| crystal | space group | expt. | method | remark | highest optical phonon frequency at Γ [1/cm] |
|---|---|---|---|---|---|
| tetragonal GeO2 | - | highest zone-centre phonon 870 cm⁻¹ (rutile, single crystal, B2g, Raman) | DFT (r2SCAN) | without LO-TO splitting | 853 |
| antifluorite Li2S | - | highest zone-centre phonon 373 cm⁻¹ (powder, Raman spectroscopy) | DFT (PBEsol) | without LO-TO splitting | 385 |
| Bi4AsO4I | C2/m | - | SevenNet-0 (machine-learned potential) | without LO-TO splitting | 384 |
| InAuO | P4/mmm | - | WC | doubtful: it relaxed to a cell whose proportions differ from the given one's by over 8%; without LO-TO splitting | 304 |